According to r2SCAN, brannerite-type V₂ZnO₆ has a net magnetization of 0.0 μB per atom. According to r2SCAN, the (11-22) surface of MgTa2N3 [P63/mcm] has a workfunction of 3.9 eV. According to perturbation theory (r²SCAN), ZnCu₂GeTe₄ [Pc] (temperature: 600, bands: hse06, carriers: holes, doping: 19) has an ε∞ (AMSET input) of 13.3. According to r2SCAN, Ti₄N₅ [I4/m] has a smallest principal plasma frequency ħω_p of 3.44 eV, an ωp,mid/ωp,max (principal values) of 0.90, a solar-weighted absorptance of a planar surface of 60 %, a T_vis (daylight, 10 nm thick film) of 36 %, a plasmonic figure of merit −ε′/ε″ at 633 nm of 0.00 and a reflectance (633 nm) of 39 %. At the optB86b-vdW level, alpha-PbO [P4/nmm] shows a ΔHf of -1.2 eV/atom. As measured, it has a formation enthalpy of -219 kJ/mol (litharge, 298 K). At the r2SCAN level, CoSb₃ [Im3̄] shows a crystallographic density Dx of 7.59 g/cm^3, an energy relative to competing phases of -74 meV per atom and a cohesive energy of the solid of 3.23 eV/atom. Measurements on it find a density of 7.64 g/cm³ (skutterudite). At the r²SCAN's bands fitted to HSE06's (with spin-orbit coupling) level, B₂O₃ [Pbcn] (temperature: 300, bands: hse06, doping: 19) shows a band gap (+) or band overlap (−) of the band structure used, in HSE06 with SOC of 10.58 eV. According to r2SCAN, CrNbO4 [P2/c] has an incompressibility of 171 GPa. Experiment gives CrNbO4 (alloy, P42/mnm) a bulk modulus of 180 GPa.